{"formula": "La2O6Se", "sg": "C2/c", "xc": "DFT-r2SCAN", "volume [Å³ per atom]": 14.4}
{"formula": "V4Bi6SrO20", "sg": "P-1", "xc": "DFT-r2SCAN", "volume [Å³ per atom]": 14.9}
{"formula": "ZrHf7O16", "sg": "P-1", "xc": "DFT-r2SCAN", "volume [Å³ per atom]": 11.6}
{"formula": "Nb3Si", "sg": "I-4", "xc": "DFT-r2SCAN", "volume [Å³ per atom]": 17.0, "measured": "Nb3Si (Pm-3m): volume 18.79 Å³/atom (diffraction)"}